DFT results

| compound | space group | system | method | remark | volume [Å³/atom] | experiment |
|---|---|---|---|---|---|---|
| MgZnS2 | Cm | +2.4% biaxial strain in the (001) plane | r²SCAN | - | 21.7 | - |
| PbSi3C3Sn | P3m1, trigonal | (0001) biaxial strain, ε = -1.6% | r2SCAN+rVV10 | - | 14.6 | - |
| LiFeP | P4/nmm | - | vdW-DF2 | - | 14.2 | - |
| CaCd2As2 | P-3m1 | +1.5% biaxial strain in the (0001) plane | WC | - | 24.1 | unstrained CaCd2As2 (P-3m1): volume 23.99 Å³/atom (diffraction) |
| Sr2BiTaO6 | Pmm2, orthorhombic | - | vdW-DF2 | - | 18.1 | - |
| ordered HfS0.4Se1.6 | P-3m1, trigonal | (0001) biaxial strain, ε = +1.5% | PET-OMat-S+D3(BJ) (machine-learned potential) | - | 24.3 | - |
| Ti2TaHfSi4 | Pmmm | +2% biaxial strain in the (001) plane | PET-MAD-S 1.6 (machine-learned potential) | - | 15.9 | - |
| CdZn2O3 | Cmc21, orthorhombic | (001) biaxial strain, ε = +2% | MACE-MPA-0 (machine-learned potential) | - | 14.0 | - |
| SiO2 (silicon(IV) oxide) | Ima2, orthorhombic | (001) biaxial strain, ε = -2.4% | Tersoff (force field) | - | 18.2 | unstrained SiO2 (P3221): volume 12.55 Å³/atom (diffraction) |
| calcite-type iron(III) borate | - | ε_[0001] = +0.8%, uniaxial | r²SCAN | not the ground state | 9.1 | unstrained FeBO3 (R-3c): volume 8.95 Å³/atom (diffraction) |
| MgNi2O4 | Fd-3m, cubic | - | GGA-PBE | - | 10.2 | - |
| CsRbSnFI5 | Imm2 | - | GGA-PBEsol | - | 41.2 | - |
| Y2NBr3 | Ibam, orthorhombic | under an applied pressure of 4.5 GPa | GGA-PBEsol | - | 21.9 | - |
| InBP2 | R3m, rhombohedral | (0001) biaxial strain, ε = -1.2% | LDA | - | 17.2 | - |
| rhombohedral NdOF | R-3m | - | CHGNet 0.3.0 (machine-learned potential) | - | 15.2 | volume 14.74 Å³/atom (diffraction) |
| stannite copper manganese tin sulfide | I-42m, tetragonal | (001) biaxial strain, ε = +1.5% | MACE-MPA-0 (machine-learned potential) | - | 20.8 | - |
| Li8VO6 | R-3, rhombohedral | - | CHGNet 0.3.0 (machine-learned potential) | - | 8.5 | - |
| Cs2PdF6 | Fm-3m, cubic | - | LDA | - | 18.0 | volume 20.25 Å³/atom (diffraction) |
| ordered Mg0.25Zn0.75O | Cm, monoclinic | (001) biaxial strain, ε = +1.5% | PW91 | - | 12.5 | - |
| W3Ti4MoSi8 | Pm, monoclinic | - | r²SCAN | - | 14.3 | - |
| LaY2 | P-6m2 | +1.2% uniaxial strain along [11-20] | GGA-PBEsol | - | 32.6 | - |
| NdAu2Ge2 | I4/mmm, tetragonal | - | MACE-MPA-0 (machine-learned potential) | - | 20.9 | - |
| ordered W0.5Mo0.5S2 | P-6m2, hexagonal | - | PBE+D3(BJ) | - | 17.3 | - |
| Ge3Si2C | Imm2 | at 5 GPa | MACE-MPA-0 (machine-learned potential) | doubtful: it relaxed to a cell whose proportions differ from the given one's by over 8% | 17.0 | - |